Calculated properties

MgCd$_2$Se$_3$ (Cmc2$_1$), (001)-plane biaxial strain: +2%
functional: HISS
computed minimum direct energy gap: 2.541 eV
E$_{strained}$ − E$_{unstrained}$: 5.979 meV/atom
average in-plane stress (σ$_{xx}$ + σ$_{yy}$)/2 (tensile > 0): 1.701 GPa

Cd$_3$HgS$_3$Se (R3m)
functional: MS-B86bl
m$_h$* (harmonic average over directions): 0.270 m₀

SnSi3 (Pmn21), on the lattice of GeSi3
functional: r2SCAN
mean distance to the closest neighbouring atom: 2.318 Å
⟨d⟩ from the Sn site to its 4 NNs: 2.483 Å

RuMo$_3$C$_2$N$_2$ (P$\bar{3}$m1)
functional: PBEsol
B$_0$: 377 GPa

SrAl$_2$H$_2$ (P$\bar{3}$m1), in the unit cell of SrGa$_2$H$_2$
functional: HSEsol
average DOS within approximately ±0.2 eV of the Fermi level: 0.047 states/eV per atom

YHfB$_4$ (P6/mmm), 1/1 SL
functional: vdW-DF2
mean atomic volume: 11.4 Å3/atom

Hg2ZnSSe2 (Cm)
functional: PET-OMat-S+D3(BJ) (machine-learned potential)
maximum phonon frequency at Γ (simulation cell): 269.2 cm^-1

CsNO$_3$ (Pmmn)
functional: MACE-MPA-0 (machine-learned potential)
mean atomic volume: 19.9 Å3/atom
measured: CsNO3 (P31): volume 18.00 Å³/atom (diffraction)

HfZrCSe (P6$_3$mc), in the unit cell of HfZrCS
functional: LDA+SOC
average DOS within approximately ±0.2 eV of the Fermi level: 0.172 states/eV per atom

BaSr4N2S2 (C2/m)
functional: SevenNet-0+D3(BJ) (machine-learned potential)
mean atomic volume: 25.8 Å3/atom

Na$_2$ScO$_6$Br (R$\bar{3}$)
functional: r2SCAN
remark: without LO-TO splitting
highest-frequency Γ mode without LO–TO splitting: 765 cm^-1

TaNbWCu$_3$ (Pm)
functional: BLYP
average DOS within approximately ±0.2 eV of the Fermi level: 0.766 states/eV per atom

HfSnS4 (P3m1), +3% uniaxial strain along [1-100]
functional: rVV10
mean atomic volume: 23.7 Å3/atom

InGa$_3$P$_3$Sb (Pm)
functional: MACE-MPA-0 (machine-learned potential)
θ$_D$^el: 296.1 K

LaBiAl2O6 (R3)
functional: r2SCAN
remark: without LO-TO splitting
highest-frequency Γ mode without LO–TO splitting: 752 cm^-1

BaCu$_2$P$_2$ (I4/mmm)
functional: r2SCAN
E$_f$: -0.64 eV/atom